When V4NbTa (F-43m) is calculated with WC, the volume per atom is 14.7 A^3/atom.

When NaKSe6At2 (R3) is calculated with LDA (remark: doubtful), the mh* (harmonic average over directions) is 0.859 m0.

Measurements on MgPt3 (Pm-3m) find a formation enthalpy of -178 kJ/mol (powder, 298 K, solution calorimetry in tin). When L12 MgPt3 is calculated with PBEsol, the E_form is -0.57 eV/atom.

We ran r2SCAN+D4 on La4O (Pm-3m) and found that its electronic density of states near the Fermi level (within about 0.2 eV) is 1.065 states/eV per atom.

We ran PBEsol on CaSiO2S (P4mm) (remark: doubtful) and found that its mh* (harmonic average over directions) is 1.279 m0.

We ran PBEsol on Rb2TeBr6 (I4/m) and found that its volume per atom is 34.3 A^3/atom.

When HgPtTaLi (F-43m) is calculated with r2SCAN, the mh* (harmonic average over directions) is 0.424 m0.

We ran r2SCAN+D4 on BaSiSe3 (C2/m) and found that its lowest optical phonon frequency at Γ (imaginary shown as negative) is 37.19 cm⁻¹, its average high-frequency dielectric constant is 5.458 and its orientationally averaged refractive index in the long-wavelength limit is 2.336.

We ran HSE06 on Ag2Cs2SeTe (P-6m2) and found that its E_form is -0.78 eV/atom.

When Zn3MgSTe3 (R3m) (same cell size and shape as CdZn3STe3) is calculated with r2SCAN, the mean nearest-neighbor separation is 2.520 Å and the ⟨dNN⟩ (Mg site, 4-fold coordination) is 2.696 Å.

When AlCu2Ru (F-43m) is calculated with PBEsol, the C44 is 118.5 GPa and the Poisson's ratio from the Hill-averaged bulk and shear moduli is 0.357.

Experimentally, CdGeAs2 (I-42d) has a highest zone-centre phonon of 274 cm⁻¹ (at room temperature, by Raman scattering, on a slice of an ingot). We ran rev-vdW-DF2 on chalcopyrite CdGeAs2 (I-42d) (at 2 GPa) (remark: without LO-TO splitting) and found that its highest Γ-point phonon frequency is 257 cm⁻¹.